- Hf2ZrNiSi4 (Pm), +2% uniaxial strain along [010]: optB88-vdW mean density of states in a window of roughly ±0.2 eV centred on EF 0.508 states/eV per atom
- PtNiSi₂ (Pmc2₁), -2.4% axial strain in the [010] direction: DFT-PBEsol maximum first-shell Ni–neighbour separation r_max 2.755 Å, avg. transverse strain εT 0.824 %
- AlGaN2 (P3m1): optB86b-vdW computed smallest direct gap 2.813 eV
- MgCd₂ZnTe₄ (Pm): DFT-r2SCAN a-axis lattice constant 7.866 Å, lattice constant b 4.538 Å, cell parameter along the c axis 7.881 Å, density 5.167 g/cm3, mean nearest-neighbor separation 2.736 Å, angle β between the conventional lattice vectors a and c 109.5 deg
- MgZn₂O₃ (P3m1), P3m1 ordering, 33% unlike pairs: DFT-PBEsol density 4.738 g/cm3, mean nearest-neighbor separation 1.973 Å, a-axis lattice constant 3.256 Å, cell parameter along the c axis 15.50 Å
- boron nitride, free-standing 2D crystal, uniaxial strain of -2.4% parallel to the shortest primitive vector: non-SCC DFTB+LJ (tight binding) (remark: without LO-TO splitting) highest-frequency Γ mode without LO–TO splitting 1539 1/cm
- Cs₂InBiF₆ (Fm3̄m): AM05 mh* (harmonic average over directions) 0.346 m_0
- HfWMo₂N₄ (P2/m), under an applied pressure of 6 GPa: SCAN computed Eg 0.00 eV
- AlB₅N₆ (P6̄2m), -1.5% axial strain in the [11̄00] direction: DFT-r2SCAN average electron effective mass 0.73 m_0
- Hf3Co3Ge2Si (P-62m): PET-OMat-S (machine-learned potential) elastic stiffness constant C44 113.2 GPa, νH 0.293, longitudinal wave speed cL in a polycrystal 5.036 km/s, polycrystalline shear wave velocity 2.726 km/s, elastic-constant Debye temperature TD 367.9 K
- MgCdSn2O4 (Pm), at 8 GPa: HSE06@PBE computed smallest direct gap 1.715 eV
- Li3SbTe3S (R3m): SevenNet-l3i5 (machine-learned potential) elastic stiffness constant C44 6.86 GPa
- platinum dialuminide (P4/mmm): MACE-MPA-0 (machine-learned potential) V/N 17.6 Å³/atom; vs experiment: PtAl2 (Fm-3m): volume 17.20 Å³/atom (diffraction)
- Mn₂SeTe (P2/m), +3% axial strain in the [001] direction: PET-OMat-S (machine-learned potential) E_strain 4.292 meV atom⁻¹, uniaxial stress (+ tensile, − compressive) 1.946 GPa
- W6Co2Ni4B (Fd-3m): DFT-PBE net magnetic moment μ 0.09 μ_B/atom
- CaZnSeTe (R3m): PET-OMat-S (machine-learned potential) V/N 33.0 Å³/atom
- BAl₂N₃ (P6₃mc): DFT-r2SCAN computed Eg 4.95 eV
- HfZr₃O₈ (P4̄m2), +0.8% (001) biaxial strain: rev-vdW-DF2 average electron effective mass 0.84 m_0
- FePdCo₂ (I4/mmm), fixed FePdPt₂ cell: DFT-PBEsol mean nearest-neighbor separation 2.713 Å, average of the 12 shortest interatomic distances from the Co site 2.716 Å
- GaAl3Sb2As2 (R3m): PET-OMAD-S (machine-learned potential) G_VRH 30.45 GPa, Hill Young's modulus EH 77.22 GPa, elastic stiffness constant C11 99.57 GPa, elastic stiffness constant C12 33.03 GPa, elastic stiffness constant C13 31.11 GPa, elastic stiffness constant C33 110.3 GPa
- aluminum antimonide: WC formation enthalpy -0.14 eV/atom; vs experiment: formation enthalpy -50.2 kJ/mol
- Nb₄CN₃ (P3m1), P3m1 ordering, 25% unlike pairs: DFT (LDA) V/N 10.7 Å³/atom
- Ga₅P₂As₂Sb (Imm2): SevenNet-l3i5+D3(BJ) (machine-learned potential) bulk modulus K 67 GPa
- Cd4HgS5 (Imm2), +2% biaxial strain in the (001) plane: r2SCAN+rVV10 V/N 25.3 Å³/atom
- zinc-blende indium(III) nitride: optB88-vdW computed Eg 0.00 eV; vs experiment: band gap 0.61 eV (zincblende, direct)
- Y₅AlN₆ (P6̄m2): DFT-PBEsol V/N 15.8 Å³/atom
- arsenous chloride, free-standing 2D crystal: PET-MAD-S 1.6 (machine-learned potential) (remark: without LO-TO splitting) highest-frequency Γ mode without LO–TO splitting 322 1/cm
- InGa₆Sb₇ (R3m), +1% axial strain in the [112̄0] direction: DFT-r2SCAN (remark: doubtful: so small a gap may close between the k-points) computed Eg 0.04 eV
- BaSnHf2O6 (Pmm2): DFT-PBE computed smallest direct gap 3.248 eV
- SnAl₂ (P3̄m1): PBE+D3(BJ) computed Eg 0.00 eV
- Pb2SSe (P4/mmm), +3% uniaxial strain along [001]: DFT-PBEsol lowest zone-centre optic mode frequency (negative when imaginary) -60.34 1/cm
- TaRuRhCo (Pmmm): DFT-r2SCAN (remark: doubtful: it includes the strain energy of another functional's geometry) formation enthalpy -0.28 eV/atom